Lu2CoGa8 (P4/mmm): theory against experiment

### Band gap
| source | value | notes |
|---|---|---|
| MS2 | 0.00 eV | calculated |
| r2SCAN | 0.00 eV | calculated |
| LDA | 0.00 eV | calculated |
| PW91 | 0.00 eV | calculated |
| PBEsol | 0.00 eV | calculated |
| BLYP | 0.00 eV | calculated |
| PBE | 0.00 eV | calculated |
| measured | 0 eV | a metal, no gap |

### Debye temperature
| source | value | notes |
|---|---|---|
| r2SCAN | 325 K | calculated |
| measured | 301 K | tetragonal, single crystal, calorimetric, heat capacity |

### Lattice constant c
| source | value | notes |
|---|---|---|
| PBE | 10.98 Å | calculated |
| r2SCAN | 10.87 Å | calculated |
| measured | 10.903 Å | tetragonal Ho2CoGa8 type, powder XRD |
| measured | 10.87 Å | Ho2CoGa8 type |

### Lattice constant a
| source | value | notes |
|---|---|---|
| r2SCAN | 4.15 Å | calculated |
| PBE | 4.201 Å | calculated |
| measured | 4.181 Å | tetragonal Ho2CoGa8 type, powder XRD |
| measured | 4.178 Å | Ho2CoGa8 type |